DFT results

1. Sr2Cu3InO7 (space group Pmmm): PET-MAD-S 1.6 (machine-learned potential) volume 12 Å³ per atom
2. Ta3Al5 (space group Pmmm), +4.5% shear, axes [010] and [001]: PBEsol calculated band gap 0.0 eV
3. Au3Ag3Sn2 (space group Pmm2): r2SCAN density of states within about 0.2 eV of the Fermi level 0.256 states/eV per atom
4. MgZnO2 (space group P-3m1), +2.4% uniaxial strain along [11-20]: PET-MAD-S 1.6 (machine-learned potential) energy relative to the unstrained cell 4.222 meV/atom, uniaxial stress, positive in tension 5.767 GPa
5. titanium disulfide (TiS2) (space group P4_2/nmc), under 8 GPa pressure: LDA (remark: without LO-TO splitting) top optical phonon 433 cm⁻¹
6. alpha-lithium iodate, +2% uniaxial strain parallel to [0001]: PET-OMat-S+D3(BJ) (machine-learned potential) volume 13 Å³ per atom [measured: unstrained LiIO3 (P63): volume = 13.44 Å³/atom (diffraction)]
7. InGa3Al2N6 (space group Cm), (010)-plane biaxial strain: +3%: PBEsol (remark: doubtful) hole mass (harmonic mean over directions) 0.538 m_e
8. Y4GaN5 (space group R-3m): AM05 volume 13 Å³ per atom
9. HfTiGeSi3 (space group C2), -0.5% uniaxial strain along [100]: PBEsol density of states within about 0.2 eV of the Fermi level 0.346 states/eV per atom, energy relative to the unstrained cell 0.289 meV/atom, uniaxial stress, positive in tension -1.356 GPa
10. InGa3Al2P6 (space group Pm), +0.5% uniaxial strain parallel to [010]: GFN1-xTB (tight binding) volume 23 Å³ per atom
11. TiVSi2 (space group Pmmm), +1.2% shear strain between [100] and [010]: LDA density of states within about 0.2 eV of the Fermi level 0.681 states/eV per atom, mean Fermi velocity 3.881 10⁵ m/s, energy relative to the unstrained cell 1.117 meV/atom, shear stress 2.278 GPa
12. Ga4AlPAs4 (space group Cm): PBEsol energy of formation -0.4 eV per atom
13. Sn2SeTe (space group P4/mmm), under 1.5 GPa pressure: PBEsol shear modulus (Hill average) 29.26 GPa, Young's modulus (Hill average) 74.96 GPa, elastic constant C11 96.32 GPa, elastic constant C12 66.81 GPa, elastic constant C13 8.29 GPa, elastic constant C33 153.7 GPa
14. WMoN2 (space group P-3m1): PBEsol elastic Debye temperature 677.8 K
15. YInAl2N4 (space group Pmm2): LDA calculated smallest direct gap 1.216 eV
16. Ge3Si (space group R3m), (0001)-plane biaxial strain: -2.25%: GFN1-xTB (tight binding) lowest optical phonon at the zone centre (negative if imaginary) 54.93 cm⁻¹
17. Sn2SeTe3 (space group P3m1): PBE (remark: doubtful: it includes the strain energy of another functional's geometry) energy of formation 0.0 eV per atom
18. CdMgSSe (space group P3m1): vdW-DF mean electron mass 0.16 electron masses
19. Mg3SSe2 (space group I-4m2): optB88-vdW volume 26 Å³ per atom
20. Mg2HgSTe2 (space group P3m1): r2SCAN volume 31 Å³ per atom
21. CrTa (space group Cmmm): PBEsol calculated band gap 0.0 eV
22. ZrNbNi2Si4 (space group Pmmm): PBE density of states within about 0.2 eV of the Fermi level 0.892 states/eV per atom
23. Ru4PtNi3 (space group P4/mmm), using the Fe4PtNi3 cell parameters: PBEsol density of states within about 0.2 eV of the Fermi level 1.264 states/eV per atom
24. InGaAl2O6 (space group R3), under biaxial strain of -3.6% in the (10-10) plane, other dimensions fixed: PBEsol calculated band gap 3.8 eV